Calculations on monoclinic K$_3$SiTe$_3$ (space group C2/m) with hybrid DFT (HSE06) yield a calculated widest gap near the Fermi level of 2.635 eV and a calculated gap between filled and empty levels of 2.635 eV.
Calculations on a Na-on-Ag substitution (Na$_{\mathrm{Ag}}$) in trigonal AgAlS$_2$ (space group P3m1) (with 25% sodium) with MN15 yield a calculated widest gap near the Fermi level of 4.746 eV and a calculated gap between filled and empty levels of 4.746 eV. As measured, undoped AgAlS2 (chalcopyrite, I-42d) has a band gap of 3.13 eV.
Calculations on 15R-CSi (space group R3m) with r2SCAN+D3(BJ) yield a calculated widest gap near the Fermi level of 2.326 eV and a calculated gap between filled and empty levels of 2.326 eV. Experimentally, it has a band gap of 3.0 eV (15R, indirect).
Calculations on a neutral Al self-interstitial (Al$_{\mathrm{i}}$) in triclinic AlGaS$_3$ (space group P1) (periodic cell with 30 atoms) with SCAN yield a calculated widest gap near the Fermi level of 0.773 eV and a calculated gap between filled and empty levels of 0.000 eV.
With DD-r2SCANH, we obtain for monoclinic Al$_7$As$_4$InP$_4$ (space group Pm) a calculated widest gap near the Fermi level of 2.558 eV and a calculated gap between filled and empty levels of 2.558 eV.
Calculations on a Cl-on-Br substitution (Cl$_{\mathrm{Br}}$) in tetragonal BrInO$_4$Sb$_2$ (space group P4/mmm) (1 out of 4) with SOGGA yield a calculated widest gap near the Fermi level of 0.790 eV and a calculated gap between filled and empty levels of 0.790 eV.
With AK13, we obtain for orthorhombic Ga$_4$InN$_5$ (space group Imm2) a calculated widest gap near the Fermi level of 1.746 eV and a calculated gap between filled and empty levels of 1.746 eV. In experiments on Ga4InN5 (alloy, P63mc), the band gap is 2.58 eV (film, 51 nm, band-edge photoluminescence peak).
With HSEsol, we obtain for a neutral missing Sc atom (V$_{\mathrm{Sc}}$) (site 2 of 2) in rhombohedral GaInO$_6$Sc$_2$ (space group R3) (periodic cell with 40 atoms) a calculated widest gap near the Fermi level of 2.667 eV, a calculated gap between filled and empty levels of 1.421 eV, a net spin moment of the cell of 3 μB and a largest spin moment on one atom of 0.689 μB.
Calculations on ilmenite-type O$_3$TiZn (space group R-3) with hybrid DFT (HSE06) yield a calculated widest gap near the Fermi level of 4.755 eV and a calculated gap between filled and empty levels of 4.755 eV. When it is measured, the band gap is 3.06 eV.
Calculations on Ni substituting for Zr in ZrS3 (space group P21/m) (1 in 8) with hybrid DFT (HSE06) (remark: doubtful) yield a calculated widest gap near the Fermi level of 0.929 eV. Experimentally, undoped ZrS3 (ZrSe3 type, P21/m) has an optical gap of 2.08 eV (single crystal, indirect exciton gap, E perpendicular to b, optical absorption).
With DFT (r2SCAN), we obtain for a neutral N vacancy (site 6 of 6) in Sc3In2AlN6 (space group Pm) (48-atom cell) a calculated widest gap near the Fermi level of 0.720 eV and a calculated gap between filled and empty levels of 0.000 eV.
Calculations on a neutral missing S atom (V$_{\mathrm{S}}$) in cubic MnS$_4$Sc$_2$ (space group Fd-3m) (periodic cell with 28 atoms) with DFT (PBEsol) (remark: not the ground state; doubtful: the moment doesn't fit the electron count, so bands are partly filled on this k-mesh) yield a calculated widest gap near the Fermi level of 0.230 eV and a calculated gap between filled and empty levels of 0.000 eV.
Calculations on a Ga-on-Zn substitution (Ga$_{\mathrm{Zn}}$) in tetragonal Al$_2$Te$_4$Zn (space group P-42m) (1 out of 4) with hybrid DFT (HSE06) yield a calculated widest gap near the Fermi level of 1.405 eV and a calculated gap between filled and empty levels of 0.000 eV.
Calculations on Ag substituting for Cu in SrCu2O2 (space group I41/amd) (1 in 12) with DFT (PBEsol) yield a calculated widest gap near the Fermi level of 1.677 eV and a calculated gap between filled and empty levels of 1.677 eV. As measured, undoped SrCu2O2 (tetragonal, I41/amd) has a band gap of 3.3 eV (direct).
Calculations on an Au-on-Ag substitution (Au$_{\mathrm{Ag}}$) in monoclinic AgCdGaTe$_3$ (space group Cm) (1 out of 6) with r2SCANh yield a calculated widest gap near the Fermi level of 0.680 eV and a calculated gap between filled and empty levels of 0.680 eV.
Calculations on a neutral missing Rb atom (V$_{\mathrm{Rb}}$) in orthorhombic CsLi$_4$RbSb$_2$ (space group Pmm2) (periodic cell with 32 atoms) with r2SCAN+D3(BJ)-ATM yield a calculated widest gap near the Fermi level of 1.333 eV and a calculated gap between filled and empty levels of 0.000 eV.
Calculations on C substituting for P in IrPTe (space group P21/c) (1 in 8) with hybrid DFT (HSE06) yield a calculated widest gap near the Fermi level of 0.910 eV and a calculated gap between filled and empty levels of 0.000 eV.
Calculations on tetragonal AgInSe$_2$ with hybrid DFT (HSE06) yield a calculated widest gap near the Fermi level of 0.939 eV and a calculated gap between filled and empty levels of 0.939 eV. As measured, it has a band gap of 1.25 eV (chalcopyrite).
Calculations on a neutral missing Cs atom (V$_{\mathrm{Cs}}$) in cubic B$_3$CsH$_3$ (space group Fm-3m) (periodic cell with 28 atoms) with B1WC yield a calculated widest gap near the Fermi level of 4.471 eV, a calculated gap between filled and empty levels of 0.000 eV, a net spin moment of the cell of 1 μB and a largest spin moment on one atom of 0.087 μB.
With hybrid DFT (HSE06), we obtain for a neutral Ba vacancy (14-fold site) in Ba2AlSiP (space group P-1) (30-atom cell) a calculated widest gap near the Fermi level of 0.674 eV and a calculated gap between filled and empty levels of 0.000 eV.
Calculations on cubic AgBC$_4$N$_4$ (space group P-43m) with hybrid DFT (HSE06) yield a calculated widest gap near the Fermi level of 5.821 eV and a calculated gap between filled and empty levels of 5.821 eV.
With TASK, we obtain for rhombohedral CaO$_4$U (space group R-3m) a calculated widest gap near the Fermi level of 2.762 eV and a calculated gap between filled and empty levels of 2.762 eV.
Calculations on a Te-on-Ge substitution (Te$_{\mathrm{Ge}}$) (site 2 of 2) in orthorhombic GeS$_2$ (space group Fdd2) (1 out of 12) with hybrid DFT (HSE06) yield a calculated widest gap near the Fermi level of 3.158 eV and a calculated gap between filled and empty levels of 3.158 eV. Measurements on undoped GeS2 (phase not stated) find a band gap of 3.4 eV.
With HISS, we obtain for a neutral Sb antisite on the As site (Sb$_{\mathrm{As}}$) (site 2 of 2) in monoclinic Al$_4$As$_2$InSb$_3$ (space group Cm) (periodic cell with 30 atoms) a calculated widest gap near the Fermi level of 1.745 eV and a calculated gap between filled and empty levels of 1.745 eV.
Calculations on monoclinic F$_5$OSn$_2$ (space group C2/m) with hybrid DFT (HSE06) yield a calculated widest gap near the Fermi level of 3.321 eV and a calculated gap between filled and empty levels of 3.321 eV.
Calculations on alpha-P$_2$Zn$_3$ (space group P4$_2$/nmc) with AM05 yield a calculated widest gap near the Fermi level of 0.300 eV and a calculated gap between filled and empty levels of 0.300 eV. As measured, P2Zn3 (P42/nmc) has a band gap of 1.5 eV (300 K, direct).
With hybrid DFT (HSE06), we obtain for monoclinic Hf$_5$N$_4$O$_6$Zr (space group Cm) a calculated widest gap near the Fermi level of 4.317 eV and a calculated gap between filled and empty levels of 4.317 eV.
With hybrid DFT (HSE06), we obtain for a neutral S vacancy (site 1 of 5) in Cd4Zn3S5Te2 (space group R3m) (42-atom cell) a calculated widest gap near the Fermi level of 0.437 eV and a calculated gap between filled and empty levels of 0.437 eV.
With HSE06+D3(BJ), we obtain for a neutral S-on-Ga antisite (site 3 of 3) in In5Ga3Se5S3 (space group P3m1) (48-atom cell) a calculated widest gap near the Fermi level of 0.600 eV, a calculated gap between filled and empty levels of 0.132 eV, a net spin moment of the cell of 1 μB and a largest spin moment on one atom of 0.256 μB.
Calculations on Sr substituting for Cd in rock-salt CdS (space group Fm-3m) (1 in 16) with hybrid DFT (HSE06) yield a calculated widest gap near the Fermi level of 1.180 eV and a calculated gap between filled and empty levels of 1.180 eV. When undoped CdS (hexagonal, P63mc) is measured, the band gap is 2.42 eV.
Calculations on a neutral missing N atom (V$_{\mathrm{N}}$) (next to 1 Al and 3 Ga) in orthorhombic AlGa$_5$N$_6$ (space group C222) (periodic cell with 24 atoms) with PBEsol+D3 yield a calculated widest gap near the Fermi level of 1.700 eV and a calculated gap between filled and empty levels of 0.000 eV.
Calculations on AgGaTe2 (space group I-42d) with hybrid DFT (HSE06) yield a calculated widest gap near the Fermi level of 1.188 eV and a calculated gap between filled and empty levels of 1.188 eV. Measurements on it find a band gap of 1.32 eV (chalcopyrite, 300 K).